DFT-r2SCAN run on lead zirconium titanium oxide (Pb₃ZrTi₂O₉) in P4/mmm, no. 123, at 1.5 GPa finished: orientationally averaged effective hole mass (harmonic average) = 0.459 m_e
DFT-PBEsol run on titanium tantalum boride (TiTa₃B₄) in Pmm2, no. 25 finished: average volume per atom = 10.9 Å³ per atom
MACE-MPA-0 (machine-learned potential) run on strontium zirconium nickel antimonide (Sr₂ZrNi₃Sb₄) in P4̄m2, no. 115 finished: ΔE_f = -0.55 eV atom⁻¹
DFT-HSE06 run on SiSe₂ (silicon diselenide) in P2₁/c, no. 14, uniaxial strain ∥ [010]: -2% finished: average volume per atom = 27.1 Å³ per atom; vs experiment: unstrained SiSe2 (Ibam): volume 28.25 Å³/atom (diffraction)
DFT (LDA) run on intermetallic Co₂FePd in P4/nmm, no. 129 finished: longitudinal wave velocity of the polycrystalline aggregate = 5.907 km s⁻¹, polycrystalline shear wave velocity = 2.931 km s⁻¹, Debye characteristic temperature from elastic data = 434.7 K
DFT-r2SCAN run on Sc₅P₄S in I4/mmm, no. 139, at 9 GPa finished: average volume per atom = 17.2 Å³ per atom
evGW@r2SCAN run on K2CaBr4 in I4/mmm finished: calculated E_g (direct) = 7.635 eV
DFT-PBEsol run on MgTiO3 in P4mm finished: low-frequency dielectric constant = 14.5; vs experiment: MgTiO3 (R-3): static permittivity 16 (microwave circulator material)
DFT-r2SCAN run on intermetallic Cu₄In₃ in I4/mmm, no. 139 (remark: doubtful) finished: density of states N(E) averaged over approximately E_F ± 0.2 eV = 0.320 states/eV per atom
DFT-PBEsol run on zinc-blende SiSn, +0.75% equibiaxial strain in (111) (remark: doubtful: the gap is so narrow that the bands may be inverted) finished: orientationally averaged effective hole mass (harmonic average) = 0.074 m_e
r2SCAN+D3(BJ) run on CTe₂ (carbon ditelluride) in Cmce, no. 64, at 6 GPa finished: maximum distance from C to its first-shell neighbors = 1.929 Å, relative volume variation = -32.53 %
PET-OMat-S (machine-learned potential) run on B2 NiMn in Pm3̄m, no. 221, uniaxial strain ∥ [001]: +1% finished: strain energy = 0.185 meV/atom, uniaxial stress σ (positive in tension) = 0.439 GPa
WC run on vacancy-ordered double perovskite caesium hexachloroplatinate, uniaxial strain ∥ [110]: +1.6% finished: strain energy = 0.464 meV/atom, uniaxial stress σ (positive in tension) = 0.309 GPa
MACE-MPA-0 (machine-learned potential) run on intermetallic Ni₂AgIn₄ in R3̄m, no. 166 finished: c44 = 28.10 GPa, Poisson's ratio (Hill) = 0.330, longitudinal wave velocity of the polycrystalline aggregate = 3.473 km s⁻¹, polycrystalline shear wave velocity = 1.750 km s⁻¹, Debye characteristic temperature from elastic data = 212.7 K
PET-OMat-S (machine-learned potential) run on barium lithium arsenide (BaLi₄As₂) in R3̄m, no. 166 finished: Voigt–Reuss–Hill shear modulus = 28.51 GPa, E_Hill = 66.84 GPa, c11 = 79.39 GPa, c12 = 15.20 GPa, c13 = 9.22 GPa, c33 = 79.92 GPa
DFT-HSE06 run on BaBiSe3 in P-1 (remark: doubtful: it includes the strain energy of another functional's geometry) finished: ΔE_f = -0.97 eV atom⁻¹
PET-OMAD-S (machine-learned potential) run on BaLuP2O8 in P-3m1, +2% biaxial strain in the (0001) plane, other dimensions held finished: strain energy = 5.904 meV/atom, mean in-plane stress (negative in compression) = 2.963 GPa
RS-DDH run on C14H12N2O4 in P-1 finished: calculated band gap = 5.38 eV
revTPSS run on HfWSiGe in P2₁/m, no. 11 finished: density of states N(E) averaged over approximately E_F ± 0.2 eV = 0.432 states/eV per atom
PET-OMat-S (machine-learned potential) run on Co3Ni4 in I4/mmm, +2.4% uniaxial strain along [001] finished: average volume per atom = 10.9 Å³ per atom
DFT-r2SCAN run on Ca2LiGa3Al4 in P-4m2 finished: density of states N(E) averaged over approximately E_F ± 0.2 eV = 0.210 states/eV per atom, Voigt–Reuss–Hill shear modulus = 42.67 GPa, E_Hill = 103.0 GPa, c11 = 107.1 GPa, c12 = 35.48 GPa, c13 = 27.20 GPa
DFT-PBEsol run on strontium uranium copper sulfide (Sr₂UCu₂S₅) in C2/m, no. 12, +3% shear deformation between [001] and [010] finished: total magnetic moment per atom = 0.20 μ_B/atom
DFT-PBEsol run on sodium calcium beryllium fluoride (Na₂CaBe₂F₈) in R3̄m, no. 166 finished: ΔE_f = -3.24 eV atom⁻¹
DFT-r2SCAN run on intermetallic WAu₄ in I4/m, no. 87, uniaxial strain ∥ [100]: +1% (remark: doubtful: the average over energy may be far from the value at the Fermi level itself, and can even change the other way) finished: density of states N(E) averaged over approximately E_F ± 0.2 eV = 0.906 states/eV per atom